Computed values

LDA+U predicts that copper selenophosphate [I-42m, no. 121] (remark: without LO-TO splitting) has a top zone-centre optical mode of 391 cm-1.

optB86b-vdW predicts that Nb4Hf [C2/m, no. 12] has a volume of 18.6 Å³ per atom.

HSE predicts that Al3InN3As [Pm, no. 6] (under 8 GPa) (remark: without LO-TO splitting) has a top zone-centre optical mode of 765 cm-1.

MS0 gives SnVS3Se [Pm, no. 6] (remark: doubtful: it includes the strain energy of another functional's geometry) a heat of formation of -0.57 eV per atom.

r2SCAN+SOC gives cubic perovskite SrFeO3 [Pm-3m] a D(E) averaged from about 0.2 eV below to about 0.2 eV above EF of 0.167 states/eV per atom, a largest atomic spin magnetic moment of 3.327 μ_B and a maximum absolute site-resolved orbital moment m_orb of 0.016 μ_B. Experimentally, it has an ordered moment of 2.96 μB (cubic perovskite, single crystal, for Fe, 2 K, single-crystal neutron diffraction).

HSE gives CaPdGa2Si [Imm2] a D(E) averaged from about 0.2 eV below to about 0.2 eV above EF of 0.259 states/eV per atom.

HSE gives LaTaO4 [Cmc21] (+1.5% biaxial strain in the (100) plane) a min. optical phonon freq. at Γ (imag. as negative) of 66.74 cm-1.

r2SCAN+D3(BJ)+SOC gives CdZnSeTe [P3m1] (-3% biaxial strain in the (0001) plane) a volume of 27.1 Å³ per atom.

HSE gives ordered Mg0.5Cd0.5O [I-42d, no. 122] a calculated Eg of 2.65 eV.

DFT-LDA predicts that gamma-indium monoselenide (under +1.12% shear between [1-100] and [11-20]) has an energy difference ΔE with respect to the unstrained lattice of 0.263 meV/atom and a shear component of the stress tensor of 0.264 GPa.

PET-OMAD-S (machine-learned potential) predicts that GaCuRhIr [F-43m, no. 216] (remark: without LO-TO splitting) has a top zone-centre optical mode of 226 cm-1.

r²SCAN gives VPt5 [P4/mmm] (remark: without LO-TO splitting) a top zone-centre optical mode of 292 cm-1.

OFR2 gives RhLaTe [F-43m, no. 216] a heat of formation of -1.20 eV per atom.

GGA-PBEsol predicts that perovskite gadolinium scandate ([100] axis strained uniaxially by +2%) has a lattice constant a of 5.830 Å, a b-axis length of 7.843 Å, a c of 5.414 Å, a crystallographic density Dx of 6.713 g/cm³, an average nearest-neighbour interatomic distance of 2.117 Å and a minimum first-shell distance around Sc of 2.083 Å. In experiments on GdScO3 (orthorhombic perovskite, Pnma), a = 5.481, c = 7.929 Å (Pbnm setting, on the paper's own axes). In experiments on unstrained GdScO3 (perovskite, Pnma), the density is 6.638 g/cm³ (from unit-cell volume).

HSE06+D3(BJ) predicts that trigonal selenium [P3121, no. 152] (under biaxial strain of -1% in the (10-10) plane) has a calculated Eg of 1.70 eV. As measured, unstrained Se (P3121) has a band gap of 1.8 eV (298 K).

HSE gives AlSnSe [P4/nmm, no. 129] a calculated Eg of 0.00 eV.